Within GGA-PBE, tetragonal TiNbSi<sub>2</sub> (P4/mmm) is found to have a direction-averaged ρλ of 12.60 10⁻¹⁶ Ω m², a basal-plane ρλ of 12.76 10⁻¹⁶ Ω m², a (ρλ)_c of 12.30 10⁻¹⁶ Ω m² and a VRH Poisson's ratio of 0.353.
cubic ZrTaC<sub>2</sub> (Fd-3m) was studied in GGA-PBE, where its theoretical band-gap energy equals 0.0 eV.
Within LAK, trigonal HfZr<sub>2</sub>CN<sub>2</sub> (P3m1) (-3% biaxial strain parallel to (11-20)) is found to have a theoretical band-gap energy of 0.0 eV.
In the lab, RuAl (Pm-3m) shows a Poisson's ratio of 0.28 (polycrystal, experimental column of Table 8). Within GGA-PBEsol, CsCl-type RuAl is found to have a VRH Poisson's ratio of 0.276, a polycrystalline longitudinal elastic wave velocity v<sub>l</sub> of 6.797 km/s, a shear sound speed (polycrystalline) of 3.778 km/s and a Debye temperature from elastic wave velocities of 529.3 K.
tetragonal CoRh<sub>4</sub>Al<sub>5</sub> (P4/m) (pressurized to 5 GPa) was studied in MACE-MPA-0 (machine-learned potential), where its V/N equals 13 Å³/atom.
NaLiPd6 (C2/m) (-2% biaxial strain in the (001) plane) was studied in GGA-PBEsol, where its V/N equals 14 Å³/atom.
Within PET-OMat-S (machine-learned potential), orthorhombic Pd<sub>5</sub>PtGeSi<sub>2</sub> (Amm2) is found to have an isotropic shear modulus μ (Hill approximation) of 44.76 GPa, a VRH-averaged elastic modulus E of 122.9 GPa, a VRH Poisson's ratio of 0.372, a polycrystalline longitudinal elastic wave velocity v<sub>l</sub> of 4.565 km/s, a shear sound speed (polycrystalline) of 2.059 km/s and a Debye temperature from elastic wave velocities of 280.6 K.
rhombohedral In<sub>3</sub>AlP<sub>4</sub> (R3m) (-1% biaxial strain parallel to (0001)) was studied in PET-OMAD-S (machine-learned potential), where its V/N equals 24 Å³/atom.
When unstrained Ba2ZrTiO6 (alloy, Pm-3m) is measured, the band gap is 3.3 eV (diffuse reflectance). orthorhombic Ba<sub>2</sub>ZrTiO<sub>6</sub> (Amm2) (+1% uniaxial strain parallel to [100]) was studied in LDA+U, where its theoretical band-gap energy equals 2.8 eV.
Within GGA-PBEsol, Mg4Zn3O7 (R-3m) (R-3m order with 14% unlike pairs) is found to have a V/N of 10 Å³/atom.
orthorhombic Ba<sub>3</sub>Al<sub>2</sub>In<sub>2</sub> (Immm) was studied in PET-MAD-S 1.6 (machine-learned potential), where its isotropic shear modulus μ (Hill approximation) equals 15.51 GPa, its VRH-averaged elastic modulus E equals 38.98 GPa, its VRH Poisson's ratio equals 0.256, its polycrystalline longitudinal elastic wave velocity v<sub>l</sub> equals 3.245 km/s, its shear sound speed (polycrystalline) equals 1.857 km/s and its Debye temperature from elastic wave velocities equals 184.9 K.
trigonal TiSn<sub>4</sub>S<sub>8</sub>Se<sub>2</sub> (P3m1) was studied in PET-MAD-S 1.6+D3(BJ) (machine-learned potential), where its V/N equals 23 Å³/atom.
Within r²SCAN, tetragonal Ti<sub>2</sub>HfCN<sub>2</sub> (I4/mmm) (-1.5% uniaxial strain parallel to [001]) is found to have a density of electronic states g(E) within roughly 0.2 eV on either side of the Fermi level of 0.354 states/eV per atom, a ΔE vs. the undeformed cell of 4.383 meV atom⁻¹ and a tension-positive uniaxial stress of -9.294 GPa.
Ga2AlP2As (P3m1) was studied in GFN1-xTB (tight binding), where its lowest optical phonon frequency at Γ (imaginary shown as negative) equals 53.93 cm⁻¹.
Experiment gives MgTe (F-43m) a band gap of 3.4 eV (zincblende, direct, low temperature). MgTe (F-43m) was studied in GW (G0W0 from PBE), where its theoretical min. direct gap equals 3.576 eV.
Within GGA-PBE, Mg3ZnO4 (Pm-3m) is found to have a formation energy of -2.4 eV per atom.
orthorhombic RuAg (Cmmm) was studied in GGA-PBEsol, where its formation energy equals 0.6 eV per atom.
cubic CdHg<sub>3</sub>Se<sub>4</sub> (P-43m) was studied in LDA (remark: without LO-TO splitting), where its highest phonon wavenumber at q = 0 (without LO–TO splitting) equals 187 cm⁻¹.
trigonal Ge<sub>2</sub>As<sub>2</sub>Te<sub>5</sub> (P-3m1) (+2% uniaxial strain parallel to [11-20]) was studied in rev-vdW-DF2 (remark: doubtful: the gap is so narrow that the bands may be inverted), where its effective mass of electrons equals 0.07 m_0.
Within GGA-PBEsol, tetragonal Y<sub>2</sub>AgGa (P4/mmm) (pressurized to 1.5 GPa) is found to have a density of electronic states g(E) within roughly 0.2 eV on either side of the Fermi level of 0.655 states/eV per atom and an average Fermi velocity of 3.442 10⁵ m/s.
Be2ZnH6 (C222) was studied in HSE06@PBE, where its theoretical band-gap energy equals 6.6 eV.
tetragonal K<sub>2</sub>MgNiF<sub>6</sub> (P4/mmm) was studied in PBE+U, where its formation energy equals -3.1 eV per atom.
Within GGA-PBEsol, tetragonal MnFe<sub>2</sub>Al (I4/mmm) (-1% biaxial strain parallel to (100)) is found to have a V/N of 11 Å³/atom.
cubic Mg<sub>2</sub>Sb (Fm-3m) was studied in LDA, where its V/N equals 28 Å³/atom.
Within GGA-PBEsol, CoPd3Ge2 (Amm2) is found to have a formation energy of -0.1 eV per atom.
Within GLLB-SC, a sheet of PbO is found to have an orientationally averaged effective hole mass (harmonic average) of 1.975 m_0.
Within GGA-PBE, monoclinic K<sub>2</sub>Li<sub>3</sub>GaO<sub>4</sub> (P2<sub>1</sub>/c) (+0.8% biaxial strain parallel to (001)) is found to have a lattice constant a of 5.637 Å, a unit cell dimension b of 8.980 Å, a unit-cell edge length c of 11.01 Å, a calculated density of 2.985 g/cm^3, an average nearest-neighbor distance ⟨d<sub>NN</sub>⟩ of 2.078 Å and a shortest center-to-vertex distance in the K coordination polyhedron of 2.731 Å.
Hf2ZrMoO8 (Pmm2) was studied in PET-OMat-S (machine-learned potential), where its lowest optical phonon frequency at Γ (imaginary shown as negative) equals 53.89 cm⁻¹.
A sheet of VWS2Se2 was studied in GGA-PBE, where its work function φ equals 5.5 eV.
A15 V<sub>3</sub>Ga was studied in PET-OMat-S (machine-learned potential), where its V/N equals 14 Å³/atom.
In the lab, GaN (P63mc) shows an electronic permittivity of 5.4 (wurtzite) and a refractive index of 2.3 (wurtzite, at 1550 nm). Within GGA-PBE, wurtzite GaN (P63mc) is found to have a lowest optical phonon frequency at Γ (imaginary shown as negative) of 136.3 cm⁻¹, a one-third of the trace of the high-frequency dielectric tensor of 6.061 and a mean long-wavelength refractive index of 2.462.
Within GGA-PBE, trigonal PbCd<sub>5</sub>Se<sub>6</sub> (P3m1) (+2.4% biaxial strain parallel to (0001)) is found to have a V/N of 32 Å³/atom.